Computed values

We ran HSE06@PBE on Sn3PtS8 [R-3m] and found that its theoretical band gap is 1.8 eV.

We ran WC on a (1 1 0) slab of diamond cubic elemental silicon [Fd-3m, No. 227] (H-passivated thin film, t = 11.5 Å) and found that its theoretical band gap is 0.8 eV. Measurements on bulk Si (diamond cubic, Fd-3m) find a band gap of 1.12 eV (300 K, absorptance spectroscopy with Tauc analysis).

We ran PBE0@PBE on a (1 0 0) slab of rutile germanium(IV) oxide (6.6 Å thin film) and found that its theoretical band gap is 4.9 eV. Experimentally, bulk GeO2 (rutile, P42/mnm) has a band gap of 4.6 eV.

When SnGeSi [Imm2, No. 44] is calculated with r²SCAN, the theoretical band gap is 0.0 eV.

We ran PBEsol on a (0 1 0) slab of SnSi5 [Imm2, No. 44] (H-passivated thin film, t = 17.8 Å) and found that its theoretical band gap is 0.4 eV.

We ran LDA on CsRbCd2Br6 [Fm-3m, No. 225] and found that its theoretical band gap is 0.5 eV.

When La2HfZrO7 [Imma, No. 74] is calculated with PBEsol, the theoretical band gap is 4.0 eV.

We ran HSE06 on a nanosheet of aluminium trichloride [C2/m, No. 12] (2L) and found that its theoretical band gap is 6.8 eV.

When a (0 0 1) slab of TiRuGe [P4/nmm, No. 129] (6.1 Å thin film) is calculated with revPBE, the theoretical band gap is 0.0 eV.

We ran PBE0@PBE on a (11-20) slab of lithium calcium aluminium fluoride [P312, No. 149] (10.0 Å thin film) and found that its theoretical band gap is 9.2 eV. In experiments on bulk LiCaAlF6 (P-31c), the band gap is 12.65 eV (single crystal, synchrotron VUV reflection and luminescence excitation spectra).

When rhombohedral BiAlO3 is calculated with HSE06@PBE, the theoretical band gap is 4.2 eV.

When the (11-20) surface of L11 NiCu [R-3m] (7.4 Å film) is calculated with LDA (VWN), the theoretical band gap is 0.0 eV.

We ran HSEsol on GST-124 [R3m, No. 160] and found that its theoretical band gap is 0.4 eV.

When a (1 1 0) slab of MgZnO2 [P4/mmm, No. 123] (8.5 Å thin film) is calculated with PBE+D4, the theoretical band gap is 1.3 eV. As measured, Mg0.5Zn0.5O (alloy) has a band gap of 4.5 eV (film).

We ran r²SCAN on the (001) surface of RuO2 [P42/mnm] (20.1 Å film) and found that its theoretical band gap is 0.0 eV. In the lab, bulk RuO2 (P42/mnm) shows a band gap of 0 eV (a metal, no gap).

We ran rev-vdW-DF2 on GeGa2Te4 [R3m, No. 160] and found that its theoretical band gap is 0.0 eV.